Calculated properties

PET-MAD-S 1.6 (machine-learned potential) run on cuprous oxide (Cu2O) in Imma, biaxial ε∥ = -0.5%, (010) plane (remark: doubtful: it relaxed to a cell whose proportions differ from the given one's by over 8%) finished: mean atomic volume = 13.1 Å³ per atom [expt.: unstrained Cu2O (Pn-3m): volume = 12.96 Å³/atom (diffraction)]
DFT (PBEsol) run on Ag2MgSiO4 in I-4, at 4 GPa finished: mh* (harmonic average over directions) = 2.256 mₑ
DFT-LDA run on MgNi2 in Pnma finished: DOS near EF (about ±0.4 eV) = 1.052 states/eV per atom
r2SCAN meta-GGA run on Sn6SSeTe4 in Cm (remark: doubtful: the gap is so narrow that the bands may be inverted) finished: electron band mass = 0.33 mₑ
r2SCAN meta-GGA run on Hg2GaBi5 in Cm (remark: doubtful: it relaxed to a cell whose proportions differ from the given one's by over 8%) finished: mean atomic volume = 30.7 Å³ per atom
vdW-DF3-opt2 run on Cd6Rh2Pt in P-3m1 finished: calculated band gap = 0.00 eV
PET-OMat-S (machine-learned potential) run on rock-salt TlCl in Fm-3m, +2% biaxial strain in the (110) plane finished: mean atomic volume = 35.4 Å³ per atom [expt.: unstrained TlCl (Pm-3m): volume = 29.68 Å³/atom (diffraction)]
r2SCAN meta-GGA run on BaTiAs2 in P63/mmc, on the lattice of BaHfAs2 finished: average nearest-neighbor distance = 2.859 Å, average distance from the Ti site to its 6 nearest neighbors = 2.711 Å
r2SCAN meta-GGA run on Ba3HfMn2O9 in P-3m1 (remark: doubtful) finished: mh* (harmonic average over directions) = 1.451 mₑ
HSE06 hybrid DFT run on R-phase bismuth ferrite, sheared by +5.4% between the [1-100] and [11-20] axes finished: calculated band gap = 3.47 eV
DFT (PBEsol) run on FePbTeO6 in P-31m finished: DOS near EF (about ±0.4 eV) = 0.328 states/eV per atom, DOS spin polarization near EF = -67.93 %, maximum atom-resolved spin moment = 1.814 μB, configurational energy (P312 ordering taken as zero) = 125.8 meV per atom
HSE06 hybrid DFT run on BaAu2Ge in P63/mmc finished: DOS near EF (about ±0.2 eV) = 0.334 states/eV per atom
M06-2X run on Cd2Al3GaSe8 in C2 finished: calculated minimum direct band gap = 5.401 eV
DFT (PBEsol) run on ZrPdAuIn in F-43m, biaxial ε∥ = -2%, (111) plane finished: mean atomic volume = 17.8 Å³ per atom
EAM (force field) run on CoFe in C2/m, biaxial ε∥ = -1.5%, (001) plane finished: elastic strain energy = 3.074 meV per atom, mean in-plane stress (negative in compression) = -3.234 GPa
r2SCAN meta-GGA run on MgSn5O6 in P4mm, -1% biaxial strain in the (001) plane finished: electron band mass = 0.37 mₑ
PET-OMat-S (machine-learned potential) run on TiMnIrCu in P42/mmc finished: lowest Γ-point phonon frequency excluding acoustic modes (imaginary reported as negative) = 103.2 cm^-1
optB88-vdW run on L12-ordered Au3Cu, biaxial ε∥ = +1%, (111) plane (remark: doubtful) finished: DOS near EF (about ±0.2 eV) = 0.314 states/eV per atom, mean magnitude of the group velocity on the Fermi surface = 8.778 10⁵ m/s
DFT (PBEsol) run on Sr2MgS3 in P-3m1 finished: lowest Γ-point phonon frequency excluding acoustic modes (imaginary reported as negative) = 91.14 cm^-1, mean high-frequency relative permittivity = 5.240, directionally averaged long-wavelength refractive index = 2.289, birefringence n∥ − n⊥ relative to the optic axis = 0.012
DFT (PBEsol) run on Mg2SnSiN4 in I-4, +1% uniaxial strain along [001] (remark: without LO-TO splitting) finished: ω_max(Γ) = 766 cm^-1
PET-MAD-S 1.6 (machine-learned potential) run on Al2SeS in P2/m (remark: without LO-TO splitting) finished: ω_max(Γ) = 465 cm^-1
MACE-MPA-0 (machine-learned potential) run on WFeCo6 in P4/mmm (remark: not the ground state) finished: Debye characteristic temperature from elastic data = 449.2 K
mBJ run on KTlO in C2/m, uniaxially strained by -3.6% along [010], zero transverse strain finished: mh* (harmonic average over directions) = 1.472 mₑ
HLE17 run on Na9AsTe3 in Pm-3m finished: calculated band gap = 1.06 eV